DFT results

With B3LYP, we obtain for Ge2MnNa2Se6 [I4/mcm, No. 140] (on the r2SCAN+rVV10 structure) a calculated minimum direct band gap of 2.66 eV.
Calculations on Sm4GaSbS9 [Aea2] (on the r2SCAN structure) with G₀W₀@r²SCAN (remark: 4f levels left out) yield a calculated minimum direct band gap of 3.52 eV. When it is measured, the band gap is 2.23 eV (orthorhombic).
Calculations on ClInS4Sb2 [C2/m, No. 12] (on the r2SCAN+rVV10 structure) with G₀W₀@HSE06 yield a calculated minimum direct band gap of 2.57 eV. When it is measured, the band gap is 1.8 eV (UV-vis diffuse reflectance).
Calculations on Ag2KS3Sb [P-1, No. 2] with HSE06+D3 yield a calculated minimum direct band gap of 2.53 eV.
Calculations on K2B4O7 [P-1] with optB88-vdW yield a calculated minimum direct band gap of 4.96 eV.
With QSGW, we obtain for Sr2CaWO6 [P21/c] (on the r2SCAN structure) a calculated minimum direct band gap of 6.45 eV. When it is measured, the band gap is 3.51 eV (double perovskite, powder, optical gap quoted from earlier work).
With an optimally tuned hybrid, we obtain for Dy4GaS9Sb [Aea2, No. 41] (on the r2SCAN structure) (remark: 4f levels left out) a calculated minimum direct band gap of 3.53 eV. Measurements on Dy4GaS9Sb (Aea2) find a band gap of 2.58 eV (orthorhombic).
With r²SCANh, we obtain for NiO [Fm-3m] a calculated minimum direct band gap of 4.39 eV. As measured, NiO (R-3m) has a band gap of 4.0 eV (powder, O K-edge x-ray emission and absorption).
With HISS, we obtain for Ag2RbS4Sb [P3_221, No. 154] (on the r2SCAN+rVV10 structure) a calculated minimum direct band gap of 2.37 eV.
Calculations on B20 GeRu with optB88-vdW yield a calculated minimum direct band gap of 0.21 eV. As measured, it has a band gap of 0.15 eV (B20 cubic, ceramic, electrical resistivity).
With G₀W₀@HSE06, we obtain for K3NaSe8Sn3 [P4/nbm, No. 125] (on the r2SCAN+rVV10 structure) a calculated minimum direct band gap of 3.15 eV.
Calculations on cotunnite-type Br2Pb with HSE06, corrected for spin-orbit coupling yield a calculated minimum direct band gap of 3.24 eV. Experiment gives it a band gap of 4.1 eV (8 K, two-photon excitation spectroscopy).
With r²SCAN0, we obtain for CsHgSe3Y [Cmcm, No. 63] (on the r2SCAN+rVV10 structure) a calculated minimum direct band gap of 3.25 eV. In experiments on CsHgSe3Y (Cmcm), the band gap is 2.54 eV (single crystal, (001) face, single-crystal optical absorption).
Calculations on RuSe2 [Pa-3] with r²SCAN0 yield a calculated minimum direct band gap of 2.57 eV.
Calculations on Bi2Nb2O9Sr [Cmc2_1, No. 36] (on the r2SCAN structure) with mBJ yield a calculated minimum direct band gap of 3.01 eV. As measured, Bi2Nb2O9Sr (Cmc21) has a band gap of 3.43 eV (powder, UV-visible absorption edge).
With r²SCAN+D3, we obtain for lithiophilite (LiMnO4P) (remark: D3 may have made this false) a calculated minimum direct band gap of 3.71 eV.